DFT results

evGW0@r²SCAN run on monoclinic ZnCdGa4O8 (C2/m), +3.6% shear strain between [001] and [010] finished: calculated lowest direct bandgap = 2.934 eV
DD-RSH-CAM+SOC run on monoclinic CaBiS2Cl (C2/m) finished: calculated lowest direct bandgap = 2.967 eV
DFT-HSE06 run on trigonal MgHg5Se4Te2 (P31m) finished: calculated lowest direct bandgap = 0.330 eV
SCAN0 run on rhombohedral Al5B2P2As5 (R3m) finished: calculated lowest direct bandgap = 1.944 eV
DFT (LDA) run on trigonal CdHgZn2S4 (P3m1) finished: calculated lowest direct bandgap = 0.469 eV
DFT-HSE06 run on kesterite-type Cu2ZnSnSe4, +1% biaxial strain in the (001) plane finished: calculated lowest direct bandgap = 0.729 eV; vs experiment: unstrained Cu2ZnSnSe4 (I-4): band gap = 1.0 eV
HSEsol run on monoclinic Sc2S2O6ClF (Pm), on the lattice of Sc2Se2O6ClF finished: calculated lowest direct bandgap = 5.224 eV
DFT-HSE06 run on monoclinic Cu2Ga2STe3 (C2), +2% biaxial strain in the (001) plane, other dimensions held finished: calculated lowest direct bandgap = 1.247 eV, strain energy = 8.006 meV/atom, mean biaxial stress (tension positive) = 2.416 GPa
MVS run on monoclinic HfTiO4 (P21/m), on the lattice of HfSnO4 finished: calculated lowest direct bandgap = 3.394 eV
DFT-r2SCAN run on PtSSe (R-3m) finished: calculated lowest direct bandgap = 0.939 eV
B1WC run on monoclinic Ag2SnPbBr6 (Cm), -1% biaxial strain in the (001) plane finished: calculated lowest direct bandgap = 3.612 eV
DFT (LDA) run on monoclinic Ca2Cd3Se4Te (Cm), +2.25% uniaxial strain along [100], other dimensions held finished: calculated lowest direct bandgap = 1.043 eV
RS-DDH run on rhombohedral MgLa2HfO6 (R3) finished: calculated lowest direct bandgap = 7.018 eV
GW (G₀W₀@r²SCAN) run on orthorhombic BaScLiSSe2 (Cmcm), +2% biaxial strain in the (100) plane, other dimensions held finished: calculated lowest direct bandgap = 2.931 eV
DFT-HSE06 run on orthorhombic IrAsTe (Pmn21), +1% biaxial strain in the (100) plane finished: calculated lowest direct bandgap = 1.976 eV, strain energy = 3.807 meV/atom, mean biaxial stress (tension positive) = 2.938 GPa
DFT-HSE06 run on tetragonal SrZn3S4 (P4/mmm) finished: calculated lowest direct bandgap = 1.199 eV